With PBEsol+DMFT at 600 K with a fixed double counting, paramagnetic, we obtain for rhombohedral Co12Ni (R-3) (double counting: fixed, bands: pbesol, kelvin: 600) a charge gap of the paramagnetic DMFT solution of 0.0 eV, a mass enhancement m*/m from DFT+DMFT of 2.22, a coefficient of the T-linear electronic heat capacity per formula unit in DMFT of 176.7 mJ/(mol K²), a largest long-lived local moment along one axis in paramagnetic DMFT of 0.77 Bohr magnetons and a largest DMFT instantaneous on-site magnetic moment (z component) of 1.62 Bohr magnetons.

Calculations on monoclinic Ba3P4Sc2 (C2/c) with DFT (r2SCAN) yield a ΔE_f of -1.41 eV atom⁻¹.

Calculations on FeNiPd2As2 (P-4m2) with DFT (r2SCAN) yield a mass per unit volume of 9.37 g/cc, an energy above the lowest-energy combination of other phases of 64 meV per atom, a cohesive energy of 4.13 eV atom⁻¹ and a DOS at E_F of 0.28 per eV per atom.

With DFT (r2SCAN), we obtain for cubic AlBaNaO6Te(311) (F-43m) (remark: may be polar) a surface formation energy of 1.06 J/m².

With r2SCAN+rVV10, we obtain for cubic AsNiSc (F-43m) a ΔE_f of -1.09 eV atom⁻¹.

Calculations on orthorhombic iron disilicide (FeSi2) (Pnma) with DFT (r2SCAN) yield a net magnetization of 0.00 Bohr magnetons per atom.

With hybrid DFT (HSE06), we obtain for Cd3Pt(OH)6F2 (C2/m) a computed lowest direct bandgap of 3.34 eV and a computed SOC-corrected band gap of 3.09 eV.

As measured, La2S3 (phase not stated) has a formation enthalpy of -306.8 kcal/mol, or -2.661 eV/atom (298 K). Calculations on tetragonal dilanthanum trisulfide (La2S3) (P-4m2) (nonmagnetic calculation) with r2SCAN+rVV10 yield a ΔE_f of -2.47 eV atom⁻¹.

Calculations on cubic perovskite BaCrO3 (Pm-3m) with DFT (r2SCAN) yield a G of 110 GPa and a Young modulus of 274 GPa.

Calculations on rhombohedral Al3Li2MnNaO7 (R3m) with r2SCAN+U yield a maximum local magnetic moment of 3.71 Bohr magnetons, a saturation magnetic polarisation J_s of 0.00 T and an energy gain of the FM state over the most stable alternative spin configuration of -411 meV per magnetic atom.

With DFT (r2SCAN), we obtain for orthorhombic Ba2P4SiTi (F222) a net magnetization of 0.00 Bohr magnetons per atom.

Calculations on orthorhombic Cu3Zr (Cmcm) (nonmagnetic calculation) with DFT (r2SCAN) yield a computed band-gap energy of 0.00 eV.

With DFT (r2SCAN), we obtain for triclinic Mg2O5Y2 (P-1) a ΔE_f of -3.37 eV atom⁻¹.

With r2SCAN+U, we obtain for tavorite-type LVPF an average volume per atom of 10.9 Å^3/atom.

Experimentally, Hg2O7Ru2 (Fd-3m) has a volume of 12.06 Å³/atom (293 K, diffraction). Calculations on cubic Hg2O7Ru2 (Fd-3m) with HSE06+D3 yield an average volume per atom of 11.8 Å^3/atom.

With DFT (r2SCAN), we obtain for tetragonal Hf3Tc3W3Zn (P4mm) a computed band-gap energy of 0.00 eV.